{"compound": "Ti₂CN", "space_group": "#164", "method": "PBE", "average volume per atom [A^3/atom]": 10.0}
{"compound": "ZrTi₂Ba₃O₉", "space_group": "#38", "method": "rigid-ion Morse (force field)", "remark": "doubtful", "average volume per atom [A^3/atom]": 13.5}
{"compound": "LuCeB₆C₆", "space_group": "#160", "method": "PBEsol", "heat of formation [eV atom⁻¹]": -0.06}
{"compound": "CuBa₂S₃", "space_group": "#174", "system": "pressure: 3 GPa", "method": "PBE", "maximum site-projected spin moment [μ_B]": 0.317}
{"compound": "AlGa₂In₃N₆", "space_group": "#156", "method": "GFN1-xTB (tight binding)", "remark": "without LO-TO splitting", "maximum zone-center phonon frequency (no LO-TO splitting) [1/cm]": 532}
{"compound": "InSbSe₃", "space_group": "#12", "method": "r²SCAN+D3(BJ)", "heat of formation [eV atom⁻¹]": -0.46}
{"compound": "brannerite-type V₂CdO₆", "system": "(010) biaxial strain, ε∥ = +3%, ε⊥ = 0", "method": "PBEsol", "orientationally averaged effective hole mass (harmonic average) [m0]": 1.304, "energy relative to the unstrained structure [meV per atom]": 8.912, "⟨σ∥⟩ (tension positive) [GPa]": 3.527}
{"compound": "CoWHfSi₂", "space_group": "#119", "method": "PET-OMat-S (machine-learned potential)", "elastic constant C11 [GPa]": 168.5, "elastic constant C12 [GPa]": 196.8, "elastic constant C13 [GPa]": 155.5, "elastic constant C33 [GPa]": 299.6, "elastic constant C44 [GPa]": 32.02}
{"compound": "Bi₂AgCoY₂", "space_group": "#160", "system": "(0001) biaxial strain, ε∥ = +2%, ε⊥ = 0", "method": "PBEsol", "energy relative to the unstrained structure [meV per atom]": 10.17, "⟨σ∥⟩ (tension positive) [GPa]": 3.372}
{"compound": "TaHfGe₂", "space_group": "#123", "method": "rev-vdW-DF2", "remark": "without LO-TO splitting", "maximum zone-center phonon frequency (no LO-TO splitting) [1/cm]": 249}
{"compound": "InAg3O2", "space_group": "R-3m", "method": "PBE", "compression modulus [GPa]": 42}
{"compound": "Pd4SiGe", "space_group": "P-6m2", "system": "at 9 GPa", "method": "PBEsol", "average volume per atom [A^3/atom]": 13.7}
{"compound": "ordered Hf₀.₅Zr₀.₅C", "space_group": "#123", "method": "r²SCAN", "calculated energy band gap [eV]": 0.00}
{"compound": "MgSn5O6", "space_group": "Cm", "system": "at 5 GPa", "method": "PBE+D3(BJ)", "remark": "doubtful: the gap is so narrow that the bands may be inverted", "orientationally averaged effective hole mass (harmonic average) [m0]": 0.690}
{"compound": "defect chalcopyrite Ga₂ZnS₄", "system": "+0.5% uniaxial strain parallel to [100]", "method": "HSE06@PBE", "calculated minimum direct band gap [eV]": 3.452}
{"compound": "WRb₂Br₆", "space_group": "#225", "lab value": "volume = 32.06 Å³/atom (diffraction)", "method": "r²SCAN", "average volume per atom [A^3/atom]": 32.2}
{"compound": "TiNbSi₄", "space_group": "#22", "system": "pressure: 2.5 GPa", "method": "PBEsol", "calculated energy band gap [eV]": 0.00}
{"compound": "trigonal K₁.₅Na₀.₅CrO₄", "system": "pressure: 3 GPa", "method": "PBEsol", "calculated energy band gap [eV]": 2.92}
{"compound": "HfNbN2", "space_group": "P2/m", "method": "r²SCAN", "ρ [g/cm3]": 11.18, "mean nearest-neighbor separation [angstrom]": 2.229}
{"compound": "Pt", "space_group": "Fm-3m", "system": "-1.5% biaxial strain in the (001) plane", "lab value": "unstrained Pt (Fm-3m): volume = 15.09 Å³/atom (diffraction)", "method": "PBE", "average volume per atom [A^3/atom]": 15.5}
{"compound": "Pt₂DySi₂", "space_group": "#129", "method": "r²SCAN", "density of electronic states g(E) within roughly 0.2 eV on either side of the Fermi level [states/eV per atom]": 1.509, "spin polarization near EF [%]": -74.49, "maximum site-projected spin moment [μ_B]": 4.673}
{"compound": "Ni2GeSi", "space_group": "P21/m", "method": "PBE", "calculated energy band gap [eV]": 0.00}
{"compound": "Sr₂GeSi₂O₈", "space_group": "#100", "method": "PBE", "remark": "doubtful", "mean first-shell distance at the Ge site [angstrom]": 1.739}
{"compound": "ordered InSb₀.₅As₀.₅", "space_group": "#8", "system": "Cm-type ordering", "method": "MS2", "average volume per atom [A^3/atom]": 31.4}
{"compound": "CrNb3S6", "space_group": "P6322", "system": "+1.5% biaxial strain in the (10-10) plane", "lab value": "unstrained CrNb3S6 (sqrt3 x sqrt3 Cr-intercalated 2H-NbS2, P6322): a = 5.74, c = 12.108 Å (293 K, single crystal X-ray diffraction)", "method": "PBEsol", "c lattice constant [angstrom]": 12.06, "ρ [g/cm3]": 5.056, "mean nearest-neighbor separation [angstrom]": 2.410, "minimum first-shell distance around S [angstrom]": 2.385, "maximum first-shell S–neighbour separation r_max [angstrom]": 2.497, "out-of-plane strain ε⊥ for the (101̄0) orientation [%]": -0.627}
{"compound": "TaLuO₄", "space_group": "#13", "system": "+0.75% uniaxial strain parallel to [100]", "method": "PBE", "remark": "doubtful", "electron band mass [m0]": 1.70}
{"compound": "WVO₅", "space_group": "#31", "method": "PBEsol", "average volume per atom [A^3/atom]": 12.6}
{"compound": "TiGeO₄", "space_group": "#65", "method": "PBE", "average volume per atom [A^3/atom]": 10.2}
{"compound": "ordered FeSn₀.₂₅Ge₁.₇₅", "space_group": "#38", "system": "(100) biaxial strain, ε∥ = +2%, ε⊥ = 0", "method": "PBEsol", "mean nearest-neighbor separation [angstrom]": 2.528, "minimum first-shell distance around Sn [angstrom]": 2.656, "maximum first-shell Sn–neighbour separation r_max [angstrom]": 3.225}
{"compound": "BiSnSbTe₄", "space_group": "#119", "method": "PBEsol", "cell length a [angstrom]": 6.171, "c lattice constant [angstrom]": 12.35, "ρ [g/cm3]": 6.779, "mean nearest-neighbor separation [angstrom]": 3.070}
{"compound": "TaGaC₂", "space_group": "#186", "method": "SevenNet-l3i5 (machine-learned potential)", "heat of formation [eV atom⁻¹]": 0.21}
{"compound": "Ge₇Se₆Te", "space_group": "#12", "method": "LDA", "compression modulus [GPa]": 68}